When the lithium magnesium silicide Li₂MgSi (P4̄3m) is calculated with r²SCAN, the a is 6.330 Å. When a (10-10) film of Ti (about 13 Å thick) is calculated with PBE, the DOS within ~0.2 eV of E_F is 1.252 states/eV per atom. In the lab, InTe (P63/mmc) shows a band gap of 1.8 eV (film, 2 layers, scanning tunnelling spectroscopy). We ran HSE06@PBE on a two-dimensional structure of indium telluride InTe (P6₃/mmc) (2 layers thick) and found that its calculated energy gap is 1.44 eV. We ran LDA on a neutral vacant Ni site (site 1 of 2) in cobalt nickel silicide CoNi₃Si₈ (Pmmm) (24 atoms per supercell, pure elements as reference) (remark: doubtful: it includes the strain energy of another functional's geometry) and found that its formation energy is 2.81 eV. We ran r²SCAN on the (010) surface of hafnium cobalt nickel silicide Hf₂CoNi₃Si₄ (Cm) (7.4-Å-thick slab) (remark: doubtful: the cells may differ in a second way, such as a distortion that only some of them made, so their differences needn't come from the stated change) and found that its DOS(E_F) is 0.612 states/eV per atom. As measured, GdCo5 (P6/mmm) has a saturation moment per atom of 0.2667 μB (low-temperature magnetization). We ran r²SCAN on GdCo₅ intermetallic (P6/mmm) and found that its magnetic moment per atom is 2.48 μ_B/atom. When L21-TiNi₂Al is calculated with PBE, the ΔE_f is -0.63 eV/atom. We ran SevenNet-l3i5+D3(BJ) (machine-learned potential) on Hf₂Sn₆PS₁₅ (Cm) (near configuration) and found that its energy of the pair relative to the two isolated defects is -0.272 eV.